Calculated properties

fluorite hafnium(IV) oxide by DFT (LDA) (remark: doubtful: it includes the strain energy of another functional's geometry) → heat of formation -3.93 eV per atom [lab value: HfO2 (phase not stated): formation enthalpy -3.92 eV/atom (298 K)]
Hf2CN [R-3m], +2% equibiaxial strain in (11-20) by DFT-PBE → volume per atom 12.4 Å³ per atom
Nb5P6 [P63/mcm] by PET-OMat-S (machine-learned potential) → modulus of rigidity (Hill average) 54.50 GPa, VRH Young's modulus 141.3 GPa, c11 173.2 GPa, c12 79.29 GPa, c13 92.34 GPa, c33 168.6 GPa
β-nickel monoaluminide, -0.8% equibiaxial strain in (110) by DFT-PBEsol → DOS within ~0.2 eV of EF 0.406 states/eV per atom, average electron speed at the Fermi level 7.436 10⁵ m/s, energy relative to the unstrained structure 1.694 meV per atom, average of the two in-plane principal stresses (tension taken as positive) -2.819 GPa
RbNb4O5F [P4/mmm] by SevenNet-l3i5 (machine-learned potential) → volume per atom 13.9 Å³ per atom
ZrWO5 [P1] by DFT-PBE (remark: doubtful) → harmonic mean of the directional hole effective masses 2.430 m_0
WSSe [P-6m2] by PBE+D3(BJ) → volume per atom 18.6 Å³ per atom
CsPbClI2 [Pmmm] by DFT-PBEsol → volume per atom 42.1 Å³ per atom
Sr5V5Si6 [Cm] by DFT-PBEsol → volume per atom 23.3 Å³ per atom
ReSTe [P-3m1] by PBE+D3(BJ) → calculated bandgap energy 0.00 eV
ZrMoCN [R3m] by DFT-PBE (remark: without LO-TO splitting) → highest Γ-point phonon frequency 619 cm^-1
FeTaP2Br2 [P-6m2] by PBE+D3(BJ) → DOS within ~0.2 eV of EF 0.531 states/eV per atom
zinc metagermanate ilmenite, uniaxial strain ∥ [1-100]: -2% by rigid-ion Morse (force field) → energy relative to the unstrained structure 3.986 meV per atom, σ (uniaxial, tension positive) -6.584 GPa
Mg2SSe [Ima2] by DFT-HSE06 → calculated bandgap energy 3.79 eV
TiReS4 [P-6m2], keeping the TiReSe4 lattice by DFT-r2SCAN → net magnetic moment μ 0.06 μ_B/atom
CoPtSi2 [P21] by DFT-PBEsol → heat of formation -0.53 eV per atom
MgAl2SiO6 [P-3m1], -3% biaxial strain in the (0001) plane by r2SCAN0 → calculated bandgap energy 5.37 eV
GaInN2 [R-3m], -1.2% biaxial strain in the (0001) plane by HSE06@PBE → calculated bandgap energy 1.71 eV [lab value: In0.5Ga0.5N (alloy, wurtzite, P63mc): band gap 1.75 eV (film, 295 K, optical absorption)]
nickel sulphide [Fm-3m], uniaxial strain ∥ [111]: +3% by DFT (LDA) → net magnetic moment μ 0.00 μ_B/atom
MoNb2CN2 [P-6m2] by DFT-PBEsol → heat of formation -0.79 eV per atom
CdIn2SnSb4 [Cm], +0.75% equibiaxial strain in (001) by DFT-PBEsol → calculated bandgap energy 0.00 eV
TaNb2P3 [P-6m2] by DFT-r2SCAN → bulk elastic modulus 198 GPa
Ir2ZnGa2 [I4/mmm] by DFT-PBE → DOS within ~0.2 eV of EF 0.500 states/eV per atom
KTlH4N2 [Pm] by DFT (LDA) → lowest ω_opt(Γ) (< 0 if imaginary) -298.3 cm^-1, mean clamped-ion dielectric constant 5.309, mean long-wavelength refractive index 2.304